C6H10O2S (Pnma): theory against experiment

### Volume
| source | value | notes |
|---|---|---|
| r2SCAN+rVV10 | 8.8 Å³/atom | calculated |
| measured | 9.68 Å³/atom | 291 K, diffraction |